Calculated properties

At the PET-MAD, harmonic (on a structure that the potential relaxed and DFT didn't) level, BiGeTaO₆ (C2/m, #12) shows a wavenumber of the lowest-lying q = 0 optical phonon computed with an ML potential (negative for an unstable mode) of -15 cm-1, an ω_max(Γ) (MLIP, no LO-TO splitting) of 911 cm-1, a lowest phonon frequency at cell-doubling wavevectors from a machine-learning potential (negative if imaginary) of -69 cm-1, a largest imaginary phonon frequency from a machine-learning potential (given as negative, 0 if none) of -69 cm-1 and a phonon ω_max (MLIP) of 951 cm-1. According to a learned potential, harmonic, on a structure that the potential relaxed and DFT didn't, Na3W4O13 (I4/mmm) has a wavenumber of the lowest-lying q = 0 optical phonon computed with an ML potential (negative for an unstable mode) of 46 cm-1, an ω_max(Γ) (MLIP, no LO-TO splitting) of 1049 cm-1, a lowest phonon frequency at cell-doubling wavevectors from a machine-learning potential (negative if imaginary) of -120 cm-1, a largest imaginary phonon frequency from a machine-learning potential (given as negative, 0 if none) of -120 cm-1 and a phonon ω_max (MLIP) of 1049 cm-1. According to a learned potential, harmonic, on a structure that the potential relaxed and DFT didn't, ReO₂Cl₂ (C2/m, #12) has a wavenumber of the lowest-lying q = 0 optical phonon computed with an ML potential (negative for an unstable mode) of 49 cm-1, an ω_max(Γ) (MLIP, no LO-TO splitting) of 1027 cm-1, a lowest phonon frequency at cell-doubling wavevectors from a machine-learning potential (negative if imaginary) of 24 cm-1, a largest imaginary phonon frequency from a machine-learning potential (given as negative, 0 if none) of 0 cm-1, a phonon ω_max (MLIP) of 1034 cm-1 and a ⟨ωph⟩ (ML potential) of 305 cm-1. According to PET-OMat, harmonic (on a structure that the potential relaxed and DFT didn't), RbCrHfF7 (Cm) (element: Cr) has a wavenumber of the lowest-lying q = 0 optical phonon computed with an ML potential (negative for an unstable mode) of 20 cm-1, an ω_max(Γ) (MLIP, no LO-TO splitting) of 628 cm-1, a lowest phonon frequency at cell-doubling wavevectors from a machine-learning potential (negative if imaginary) of 16 cm-1, a largest imaginary phonon frequency from a machine-learning potential (given as negative, 0 if none) of 0 cm-1, a phonon ω_max (MLIP) of 629 cm-1 and a ⟨ωph⟩ (ML potential) of 238 cm-1. According to a learned potential, harmonic, on a structure that the potential relaxed and DFT didn't, ZrAg₂Rb₂S₄ (C222, #21) (element: Rb) has a wavenumber of the lowest-lying q = 0 optical phonon computed with an ML potential (negative for an unstable mode) of 32 cm-1, an ω_max(Γ) (MLIP, no LO-TO splitting) of 378 cm-1, a lowest phonon frequency at cell-doubling wavevectors from a machine-learning potential (negative if imaginary) of 22 cm-1, a largest imaginary phonon frequency from a machine-learning potential (given as negative, 0 if none) of 0 cm-1, a phonon ω_max (MLIP) of 401 cm-1 and a ⟨ωph⟩ (ML potential) of 157 cm-1. According to PET-OMat, harmonic (on a structure that the potential relaxed and DFT didn't), TiSrF₄ (I4₁/amd, #141) has a wavenumber of the lowest-lying q = 0 optical phonon computed with an ML potential (negative for an unstable mode) of -70 cm-1, an ω_max(Γ) (MLIP, no LO-TO splitting) of 393 cm-1, a lowest phonon frequency at cell-doubling wavevectors from a machine-learning potential (negative if imaginary) of 45 cm-1, a largest imaginary phonon frequency from a machine-learning potential (given as negative, 0 if none) of -70 cm-1 and a phonon ω_max (MLIP) of 393 cm-1. At the a learned potential, harmonic, on a structure that the potential relaxed and DFT didn't level, LaSeBrO4 (C2/m) shows a wavenumber of the lowest-lying q = 0 optical phonon computed with an ML potential (negative for an unstable mode) of 51 cm-1, an ω_max(Γ) (MLIP, no LO-TO splitting) of 942 cm-1, a lowest phonon frequency at cell-doubling wavevectors from a machine-learning potential (negative if imaginary) of 10 cm-1, a largest imaginary phonon frequency from a machine-learning potential (given as negative, 0 if none) of 0 cm-1, a phonon ω_max (MLIP) of 973 cm-1 and a ⟨ωph⟩ (ML potential) of 337 cm-1. At the PET-MAD, harmonic (on a structure that the potential relaxed and DFT didn't) level, Li₂RbBr₃ (Cmc2₁, #36) shows a wavenumber of the lowest-lying q = 0 optical phonon computed with an ML potential (negative for an unstable mode) of 16 cm-1, an ω_max(Γ) (MLIP, no LO-TO splitting) of 353 cm-1, a lowest phonon frequency at cell-doubling wavevectors from a machine-learning potential (negative if imaginary) of -24 cm-1, a largest imaginary phonon frequency from a machine-learning potential (given as negative, 0 if none) of -24 cm-1 and a phonon ω_max (MLIP) of 361 cm-1. At the PET-MAD, harmonic (on a structure that the potential relaxed and DFT didn't) level, PdCs₂I₅Br (Fmm2, #42) shows a wavenumber of the lowest-lying q = 0 optical phonon computed with an ML potential (negative for an unstable mode) of 5 cm-1, an ω_max(Γ) (MLIP, no LO-TO splitting) of 222 cm-1, a lowest phonon frequency at cell-doubling wavevectors from a machine-learning potential (negative if imaginary) of -27 cm-1, a largest imaginary phonon frequency from a machine-learning potential (given as negative, 0 if none) of -27 cm-1 and a phonon ω_max (MLIP) of 223 cm-1. At the a learned potential, harmonic, on a structure that the potential relaxed and DFT didn't level, Al7Se10 (R32) shows a wavenumber of the lowest-lying q = 0 optical phonon computed with an ML potential (negative for an unstable mode) of 46 cm-1, an ω_max(Γ) (MLIP, no LO-TO splitting) of 455 cm-1, a lowest phonon frequency at cell-doubling wavevectors from a machine-learning potential (negative if imaginary) of 32 cm-1, a largest imaginary phonon frequency from a machine-learning potential (given as negative, 0 if none) of 0 cm-1, a phonon ω_max (MLIP) of 456 cm-1 and a ⟨ωph⟩ (ML potential) of 216 cm-1. At the PET-OMat, harmonic (on a structure that the potential relaxed and DFT didn't) level, Sc₂YCeO₆ (Pmn2₁, #31) shows a wavenumber of the lowest-lying q = 0 optical phonon computed with an ML potential (negative for an unstable mode) of 85 cm-1, an ω_max(Γ) (MLIP, no LO-TO splitting) of 618 cm-1, a lowest phonon frequency at cell-doubling wavevectors from a machine-learning potential (negative if imaginary) of 53 cm-1, a largest imaginary phonon frequency from a machine-learning potential (given as negative, 0 if none) of 0 cm-1, a phonon ω_max (MLIP) of 624 cm-1 and a ⟨ωph⟩ (ML potential) of 303 cm-1. According to PET-MAD, harmonic (on a structure that the potential relaxed and DFT didn't), KScF4 (Cmcm) has a wavenumber of the lowest-lying q = 0 optical phonon computed with an ML potential (negative for an unstable mode) of -13 cm-1, an ω_max(Γ) (MLIP, no LO-TO splitting) of 576 cm-1, a lowest phonon frequency at cell-doubling wavevectors from a machine-learning potential (negative if imaginary) of -33 cm-1, a largest imaginary phonon frequency from a machine-learning potential (given as negative, 0 if none) of -33 cm-1 and a phonon ω_max (MLIP) of 626 cm-1. According to PET-OMat, harmonic (on a structure that the potential relaxed and DFT didn't), UMnO₄ (Imma, #74) has a wavenumber of the lowest-lying q = 0 optical phonon computed with an ML potential (negative for an unstable mode) of 16 cm-1, an ω_max(Γ) (MLIP, no LO-TO splitting) of 695 cm-1, a lowest phonon frequency at cell-doubling wavevectors from a machine-learning potential (negative if imaginary) of 53 cm-1, a largest imaginary phonon frequency from a machine-learning potential (given as negative, 0 if none) of 0 cm-1, a phonon ω_max (MLIP) of 720 cm-1 and a ⟨ωph⟩ (ML potential) of 299 cm-1. According to a learned potential, harmonic, on a structure that the potential relaxed and DFT didn't, BiPbTlF₆ (P3, #143) has a wavenumber of the lowest-lying q = 0 optical phonon computed with an ML potential (negative for an unstable mode) of 27 cm-1, an ω_max(Γ) (MLIP, no LO-TO splitting) of 416 cm-1, a lowest phonon frequency at cell-doubling wavevectors from a machine-learning potential (negative if imaginary) of 24 cm-1, a largest imaginary phonon frequency from a machine-learning potential (given as negative, 0 if none) of 0 cm-1, a phonon ω_max (MLIP) of 457 cm-1 and a ⟨ωph⟩ (ML potential) of 174 cm-1. At the PET-MAD, harmonic (on a structure that the potential relaxed and DFT didn't) level, V₂O₅ (Cc, #9) shows a wavenumber of the lowest-lying q = 0 optical phonon computed with an ML potential (negative for an unstable mode) of 71 cm-1, an ω_max(Γ) (MLIP, no LO-TO splitting) of 1022 cm-1, a lowest phonon frequency at cell-doubling wavevectors from a machine-learning potential (negative if imaginary) of 41 cm-1, a largest imaginary phonon frequency from a machine-learning potential (given as negative, 0 if none) of 0 cm-1, a phonon ω_max (MLIP) of 1039 cm-1 and a ⟨ωph⟩ (ML potential) of 393 cm-1. When V2O5 (layered V2O5 (PDF 41-1426), Pmmn) is measured, the highest zone-centre phonon is 996 cm⁻¹ (powder, operando Raman spectroscopy). At the a learned potential, harmonic, on a structure that the potential relaxed and DFT didn't level, TlAuS2 (P4/mbm) shows a wavenumber of the lowest-lying q = 0 optical phonon computed with an ML potential (negative for an unstable mode) of -16 cm-1, an ω_max(Γ) (MLIP, no LO-TO splitting) of 337 cm-1, a lowest phonon frequency at cell-doubling wavevectors from a machine-learning potential (negative if imaginary) of -11 cm-1, a largest imaginary phonon frequency from a machine-learning potential (given as negative, 0 if none) of -16 cm-1 and a phonon ω_max (MLIP) of 367 cm-1. According to a learned potential, harmonic, on a structure that the potential relaxed and DFT didn't, Al₂K₂As₂O₇ (P-3m1, #164) has a wavenumber of the lowest-lying q = 0 optical phonon computed with an ML potential (negative for an unstable mode) of 56 cm-1, an ω_max(Γ) (MLIP, no LO-TO splitting) of 1073 cm-1, a lowest phonon frequency at cell-doubling wavevectors from a machine-learning potential (negative if imaginary) of 34 cm-1, a largest imaginary phonon frequency from a machine-learning potential (given as negative, 0 if none) of 0 cm-1, a phonon ω_max (MLIP) of 1100 cm-1 and a ⟨ωph⟩ (ML potential) of 384 cm-1. At the PET-OMat, harmonic, on a structure that the potential relaxed and DFT didn't level, Cs₃NiO₆ (C2/c, #15) shows a wavenumber of the lowest-lying q = 0 optical phonon computed with an ML potential (negative for an unstable mode) of 25 cm-1, an ω_max(Γ) (MLIP, no LO-TO splitting) of 1161 cm-1, a lowest phonon frequency at cell-doubling wavevectors from a machine-learning potential (negative if imaginary) of -10 cm-1 and a phonon ω_max (MLIP) of 1161 cm-1. At the PET-OMat, harmonic (on a structure that the potential relaxed and DFT didn't) level, BaCoSiO4 (Cc) shows a wavenumber of the lowest-lying q = 0 optical phonon computed with an ML potential (negative for an unstable mode) of 38 cm-1, an ω_max(Γ) (MLIP, no LO-TO splitting) of 943 cm-1, a lowest phonon frequency at cell-doubling wavevectors from a machine-learning potential (negative if imaginary) of -22 cm-1, a largest imaginary phonon frequency from a machine-learning potential (given as negative, 0 if none) of -22 cm-1 and a phonon ω_max (MLIP) of 944 cm-1. According to PET-MAD, harmonic (on a structure that the potential relaxed and DFT didn't), C3H3N3Cl4 (C2) has a wavenumber of the lowest-lying q = 0 optical phonon computed with an ML potential (negative for an unstable mode) of 55 cm-1, an ω_max(Γ) (MLIP, no LO-TO splitting) of 3173 cm-1, a lowest phonon frequency at cell-doubling wavevectors from a machine-learning potential (negative if imaginary) of 25 cm-1, a largest imaginary phonon frequency from a machine-learning potential (given as negative, 0 if none) of 0 cm-1, a phonon ω_max (MLIP) of 3174 cm-1 and a ⟨ωph⟩ (ML potential) of 801 cm-1. At the a learned potential, harmonic, on a structure that the potential relaxed and DFT didn't level, C7H12N2Cl2 (Cmcm) shows a wavenumber of the lowest-lying q = 0 optical phonon computed with an ML potential (negative for an unstable mode) of -179 cm-1, an ω_max(Γ) (MLIP, no LO-TO splitting) of 3212 cm-1, a lowest phonon frequency at cell-doubling wavevectors from a machine-learning potential (negative if imaginary) of -181 cm-1, a largest imaginary phonon frequency from a machine-learning potential (given as negative, 0 if none) of -181 cm-1 and a phonon ω_max (MLIP) of 3212 cm-1. According to PET-MAD, harmonic (on a structure that the potential relaxed and DFT didn't), In(OH)3 (Cc) has a wavenumber of the lowest-lying q = 0 optical phonon computed with an ML potential (negative for an unstable mode) of 107 cm-1, an ω_max(Γ) (MLIP, no LO-TO splitting) of 3673 cm-1, a lowest phonon frequency at cell-doubling wavevectors from a machine-learning potential (negative if imaginary) of 64 cm-1, a largest imaginary phonon frequency from a machine-learning potential (given as negative, 0 if none) of 0 cm-1, a phonon ω_max (MLIP) of 3677 cm-1 and a ⟨ωph⟩ (ML potential) of 922 cm-1. According to PET-MAD, harmonic (on a structure that the potential relaxed and DFT didn't), TaScO₄ (I-4m2, #119) has a wavenumber of the lowest-lying q = 0 optical phonon computed with an ML potential (negative for an unstable mode) of 104 cm-1, an ω_max(Γ) (MLIP, no LO-TO splitting) of 672 cm-1, a lowest phonon frequency at cell-doubling wavevectors from a machine-learning potential (negative if imaginary) of 34 cm-1, a largest imaginary phonon frequency from a machine-learning potential (given as negative, 0 if none) of 0 cm-1, a phonon ω_max (MLIP) of 888 cm-1 and a ⟨ωph⟩ (ML potential) of 368 cm-1. At the PET-OMat, harmonic (on a structure that the potential relaxed and DFT didn't) level, Ga₂Co (P4/mmm, #123) shows a wavenumber of the lowest-lying q = 0 optical phonon computed with an ML potential (negative for an unstable mode) of 106 cm-1, an ω_max(Γ) (MLIP, no LO-TO splitting) of 232 cm-1, a lowest phonon frequency at cell-doubling wavevectors from a machine-learning potential (negative if imaginary) of 51 cm-1, a largest imaginary phonon frequency from a machine-learning potential (given as negative, 0 if none) of 0 cm-1, a phonon ω_max (MLIP) of 269 cm-1 and a ⟨ωph⟩ (ML potential) of 162 cm-1.